Computed values

When a neutral Te-site vacancy (next to 3 Ge and 3 Sc) in Sc2Ge2Te5 in P-3m1 (relative to the pure elements, supercell of 36 atoms) is calculated with LDA (remark: doubtful: it includes the strain energy of another functional's geometry), the E_form is 2.8 eV.

When MgZnO2 in Pm is calculated with PBE, the a-axis length is 5.259 angstrom, the cell parameter along the b axis is 3.040 angstrom and the unit cell dimension c is 7.426 angstrom.

We ran MACE-MPA-0+D3(BJ) (machine-learned potential) on magnesium mercury zinc oxide (Mg2HgZn3O6) in C2 and found that its K0 is 116 GPa.

We ran PBEsol on a neutral Si vacancy in Sr2Ni2SiGe in Pmm2 (24-atom cell, from the pure elements) and found that its E_form is 2.2 eV.

When a (11-20)-oriented surface of AuAsTe2 in P3m1 (9.4 Å thick film) is calculated with LDA (remark: doubtful), the near-Fermi-level density of states (DOS, window half-width ≈ 0.2 eV) is 0.124 states/eV per atom.

We ran PBE on In2Al3Ga3N2As6 in C2 and found that its average volume per atom is 21 Å^3/atom.

We ran r2SCAN on an isolated sheet of tungsten molybdenum rhenium selenide (W2MoReSe8) (remark: doubtful) and found that its near-Fermi-level density of states (DOS, window half-width ≈ 0.4 eV) is 0.257 states/eV per atom and its spin polarization P close to the Fermi level is 47.71 %.

We ran LDA on a (10-10)-oriented surface of w-BN in P63mc (8.8 Å thick film) (remark: doubtful: it includes the strain energy of another functional's geometry) and found that its surface formation energy is 2.5 J m⁻².

We ran SevenNet-l3i5 (machine-learned potential) on Ti-site Sc in ordered Hf0.5Ti0.5O2 in Pmc21 (1 of 4 replaced) and found that its substitution energy E_sub is 0.8 eV.

When a neutral native Mn interstitial in manganese selenide (MnSe) in R-3m (28-atom host supercell) is calculated with r2SCAN+rVV10, the cell spin magnetic moment is 3 μ_B and the max. atomic spin moment ms is 4.335 μ_B.

When cesium silicide (CsSi) in Cmcm is calculated with AM05 (remark: doubtful: it includes the strain energy of another functional's geometry), the formation energy per atom is 0.1 eV atom⁻¹.

When a (010)-oriented surface of monoclinic HfO2 in P21/c (10.4 Å thick film) is calculated with HSE06@PBE, the theoretical direct gap Eg,dir is 3.291 eV. When bulk HfO2 (monoclinic, P21/c) is measured, the smallest direct gap is 5.61 eV (powder, 300 K, diffuse reflectance).